TiTa$_3$C$_2$ (#6) by PBEsol (remark: without LO-TO splitting) → highest-frequency Γ mode without LO–TO splitting 689 cm^-1
Hf2GaC (R-3m), -0.75% uniaxial strain along [11-20] by SevenNet-l3i5 (machine-learned potential) → mean atomic volume 16.4 Å^3/atom
PdBaO$_3$ (#186), +1.2% strain applied along the [11-20] axis by r²SCAN → lowest ω$_{opt}$(Γ) (< 0 if imaginary) 74.14 cm^-1, average electronic part of the relative permittivity 5.261, n$_∞$ (orientational average) 2.294
MgPb$_3$S$_4$ (#166) by LDA → mean atomic volume 23.4 Å^3/atom
CsCl-type InRh (#221), ε$_{biax}$ = -1% in the (001) plane by HSE03 → DOS near E$_F$ (about ±0.2 eV) 0.339 states/eV per atom, average Fermi velocity 6.361 10⁵ m/s, E$_{strain}$ -1.844 meV per atom, mean in-plane normal stress in the tension-positive convention 1.103 GPa
IrTaSi (#216), ε$_{biax}$ = -0.75% in the (001) plane by r²SCAN → volumetric mass density 12.92 g/cc, mean NN distance 2.559 angstrom, shortest Ta–neighbor distance in the first coordination shell 2.559 angstrom, longest Ta bond length in the first coordination shell 2.559 angstrom, out-of-plane strain ε$_⊥$ for the (001) orientation 0.866 %
SnSi$_5$ (#156) by LDA → calculated band gap 0.00 eV
InTlSe (#11) by r²SCAN → mean atomic volume 31.2 Å^3/atom
P2Se5 (Fdd2) by HSE06 → calculated band gap 2.17 eV
Ag3Cd (Pm-3m) by r²SCAN → lowest ω$_{opt}$(Γ) (< 0 if imaginary) 99.88 cm^-1
Mo$_4$WTa (#65), ε$_{biax}$ = -1% in the (010) plane by r²SCAN → longest Mo bond length in the first coordination shell 2.752 angstrom, out-of-plane strain ε$_⊥$ for the (010) orientation 0.691 %
CoSiSO$_2$ (#26), P = 4 GPa by r2SCAN+rVV10 → magnetization M 0.20 μB per atom
InScN$_2$ (#156), P = 4 GPa by DD-RSH-CAM → calculated band gap 2.69 eV
Au3TaSSe3 (R3m) by PET-MAD-S 1.6+D3(BJ) (machine-learned potential) (remark: without LO-TO splitting) → highest-frequency Γ mode without LO–TO splitting 365 cm^-1
Zn$_2$BaGeSi (#107) by PBEsol → formation enthalpy -0.39 eV/atom
HfScYMgO$_6$ (#146) by HSE06 → calculated band gap 6.36 eV
Ga$_2$In$_5$As$_7$ (#160) by PBEsol (remark: without LO-TO splitting) → highest-frequency Γ mode without LO–TO splitting 250 cm^-1
Na$_2$ClI (#122) by PBEsol → arithmetic mean of the Voigt and Reuss shear moduli 1.78 GPa, Young's modulus (Voigt–Reuss–Hill average) 5.11 GPa, second-order elastic constant C$_{11}$ 16.46 GPa, second-order elastic constant C$_{12}$ 13.94 GPa, second-order elastic constant C$_{13}$ 13.59 GPa, second-order elastic constant C$_{33}$ 13.07 GPa
C15 NbCr2 (Fd-3m), -2.4% uniaxial strain along [110] by PET-OMat-S (machine-learned potential) → mean atomic volume 13.9 Å^3/atom [observed: unstrained NbCr2 (Fd-3m): volume = 14.13 Å³/atom (diffraction)]
SnZrHfC (#164) by PBEsol → mean atomic volume 17.3 Å^3/atom
Pt2InSn (P4/mmm) by PBEsol → bulk modulus K 152 GPa
V$_3$Ti$_3$C$_4$Si$_2$ (#156) by HSE06 (remark: doubtful: it includes the strain energy of another functional's geometry) → formation enthalpy -0.80 eV/atom
WZrSe$_2$Te$_2$ (#156) by vdW-DF2 → formation enthalpy -0.51 eV/atom
MgCdGa4O8 (F-43m) by HISS → calculated E$_g$^dir 5.086 eV
CoGe$_2$I$_6$ (#12) by HSE06 → magnetization M 0.33 μB per atom
Ca5B3O9F (Cm) by DD-r2SCANH → calculated E$_g$^dir 8.059 eV
VTa$_2$HfC$_2$ (#6), with the lattice vectors of TiTa$_2$VC$_2$ by r²SCAN → room-temperature resistivity 15.8 μΩ-cm
AlNaAsH (#186) by HSE06 → a-axis length 3.986 angstrom, lattice parameter c 10.90 angstrom, volumetric mass density 2.789 g/cc, mean NN distance 2.056 angstrom
WTi$_3$C$_3$N (#160) by r²SCAN → DOS near E$_F$ (about ±0.2 eV) 0.336 states/eV per atom
SnPt$_3$Sr$_2$ (#166) by r²SCAN → formation enthalpy -0.89 eV/atom
CdRb$_3$H$_5$ (#140), (001)-plane biaxial strain: +2.4%, cell clamped out of plane by PET-MAD-S 1.6 (machine-learned potential) → E$_{strain}$ 2.382 meV per atom, mean in-plane normal stress in the tension-positive convention 0.718 GPa
WPb$_2$CaO$_6$ (#12) by PET-OMat-S (machine-learned potential) → lowest ω$_{opt}$(Γ) (< 0 if imaginary) 15.82 cm^-1